Computed values

Q: What does DFT-r2SCAN give for HfTi2Cr2N5 in R3m, no. 160 (biaxial ε∥ = -3.6%, (10-10) plane)?
A: The average volume per atom is 9.2 Å³/atom.

Q: What does PET-OMAD-S (machine-learned potential) give for Sr3In2Ge4 in C2/m, no. 12?
A: The average volume per atom is 26.0 Å³/atom.

Task: estimate the PET-OMat-S (machine-learned potential) result for chalcopyrite AgAlSe2.
Answer: average volume per atom 25.3 Å³/atom
In the lab, it shows a volume of 23.83 Å³/atom (diffraction).

Q: What does DFT-PBEsol give for ScInO3 in P2/m, no. 10?
A: The average volume per atom is 19.8 Å³/atom.

Task: estimate the DFT (LDA) result for TaIrAgAl in F-43m, no. 216.
Answer: average volume per atom 15.4 Å³/atom

Task: estimate the DFT-PBEsol result for GeSb2Se2Te2 in R-3m, no. 166 (under 0.5 GPa pressure).
Answer: average volume per atom 25.8 Å³/atom

Q: What does DFT-PBEsol give for Y2SbTe in P4/mmm, no. 123?
A: The average volume per atom is 28.4 Å³/atom.

Task: estimate the r2SCAN+D4 result for CsRbBrI in P4/mmm, no. 123.
Answer: average volume per atom 50.4 Å³/atom

Task: estimate the DFT-PBEsol result for Rb2CaSnTe4 in I-42m.
Answer: average volume per atom 36.6 Å³/atom

Task: estimate the DFT-r2SCAN result for Mg4Zn3O7 in R3m, no. 160.
Answer: average volume per atom 9.5 Å³/atom

Task: estimate the TPSS result for hexagonal ZrO in P-62m (at 15 GPa).
Answer: average volume per atom 12.1 Å³/atom
Experiment gives ZrO (Fm-3m) at ambient pressure a volume of 12.33 Å³/atom (diffraction).

Task: estimate the MACE-MPA-0 (machine-learned potential) result for HgCd3STe3 in R3m, no. 160.
Answer: average volume per atom 34.2 Å³/atom

Q: What does CHGNet 0.3.0 (machine-learned potential) give for Cd3PtGa3Ge2 in P-62m, no. 189 (under 9 GPa pressure)?
A: The average volume per atom is 17.9 Å³/atom.

Q: What does rev-vdW-DF2 give for Nb2Zr2Se7Te in Pm, no. 6?
A: The average volume per atom is 23.7 Å³/atom.

Q: What does revTPSS give for NbMo7 in P4/mmm, no. 123 (under 5 GPa pressure)?
A: The average volume per atom is 15.5 Å³/atom.

Q: What does AM05 give for B1 TlCl (biaxial ε∥ = +2%, (110) plane)?
A: The average volume per atom is 34.0 Å³/atom.
When unstrained TlCl (Pm-3m) is measured, the volume is 29.68 Å³/atom (diffraction).